{"compound": "wurtzite gallium arsenide", "system": "-1.6% [11̄00] uniaxial strain", "method": "GFN1-xTB (tight binding)", "remark": "without LO-TO splitting", "maximum zone-center phonon frequency (no LO-TO splitting) [cm-1]": 223, "experiment": "GaAs (P63mc): highest zone-centre phonon = 267 cm⁻¹ (nanostructure, Raman scattering at room temperature)"}
{"compound": "rock salt titanium nitride", "system": "-2% [001] uniaxial strain", "method": "PBEsol", "remark": "without LO-TO splitting", "maximum zone-center phonon frequency (no LO-TO splitting) [cm-1]": 598}
{"compound": "ordered Ge₀.₇₅Si₀.₂₅", "space_group": "P3m1", "system": "-1.5% [0001] uniaxial strain", "method": "PET-MAD-S 1.6 (machine-learned potential)", "remark": "without LO-TO splitting", "maximum zone-center phonon frequency (no LO-TO splitting) [cm-1]": 400}
{"compound": "lithium bismuthate", "space_group": "R3̄", "system": "at the lattice parameters of LiNbO₃", "method": "MACE-MPA-0 (machine-learned potential)", "remark": "without LO-TO splitting", "maximum zone-center phonon frequency (no LO-TO splitting) [cm-1]": 584}
{"compound": "Ga", "space_group": "Cmce", "system": "+1% biaxial strain in the (100) plane, other dimensions held", "method": "PBEsol", "remark": "doubtful: the k-mesh, or the interpolation on it, may be too coarse; without LO-TO splitting", "maximum zone-center phonon frequency (no LO-TO splitting) [cm-1]": 232, "experiment": "unstrained Ga (Cmce): highest zone-centre phonon = 246 cm⁻¹ (Raman scattering)"}
{"compound": "HfTiN2", "space_group": "P4/mmm", "system": "-0.8% uniaxial strain along [110]", "method": "PBE", "remark": "without LO-TO splitting", "maximum zone-center phonon frequency (no LO-TO splitting) [cm-1]": 569}
{"compound": "Y2AgGa", "space_group": "P4/mmm", "system": "at 3 GPa", "method": "PBEsol", "remark": "without LO-TO splitting", "maximum zone-center phonon frequency (no LO-TO splitting) [cm-1]": 168}
{"compound": "In₂Al₃NAs₄", "space_group": "R3m", "method": "PET-OMAD-S (machine-learned potential)", "remark": "without LO-TO splitting", "maximum zone-center phonon frequency (no LO-TO splitting) [cm-1]": 690}
{"compound": "PbSnSSe", "space_group": "R3m", "method": "PBE", "remark": "without LO-TO splitting", "maximum zone-center phonon frequency (no LO-TO splitting) [cm-1]": 179}
{"compound": "W3Pt2Al4", "space_group": "C222", "method": "MACE-MPA-0 (machine-learned potential)", "remark": "without LO-TO splitting", "maximum zone-center phonon frequency (no LO-TO splitting) [cm-1]": 326}
{"compound": "MgHgS2", "space_group": "P-4m2", "method": "PBEsol", "remark": "without LO-TO splitting", "maximum zone-center phonon frequency (no LO-TO splitting) [cm-1]": 347}
{"compound": "ordered Cd₀.₅Zn₀.₅S₀.₅Se₀.₅", "space_group": "P3m1", "method": "Stillinger-Weber (force field)", "remark": "without LO-TO splitting", "maximum zone-center phonon frequency (no LO-TO splitting) [cm-1]": 425}
{"compound": "KNi2Se2", "space_group": "I4/mmm", "system": "+2% biaxial strain in the (001) plane, other dimensions held", "method": "PBEsol", "remark": "without LO-TO splitting", "maximum zone-center phonon frequency (no LO-TO splitting) [cm-1]": 225}
{"compound": "MnPtGe", "space_group": "P4₂/mmc", "method": "MACE-MPA-0 (machine-learned potential)", "remark": "without LO-TO splitting", "maximum zone-center phonon frequency (no LO-TO splitting) [cm-1]": 214}
{"compound": "Al₅Sb₄Bi", "space_group": "I4̄m2", "method": "PET-OMAD-S (machine-learned potential)", "remark": "without LO-TO splitting", "maximum zone-center phonon frequency (no LO-TO splitting) [cm-1]": 337}
{"compound": "Ti2PdNiSi4", "space_group": "Pm", "method": "PBEsol", "remark": "without LO-TO splitting", "maximum zone-center phonon frequency (no LO-TO splitting) [cm-1]": 464}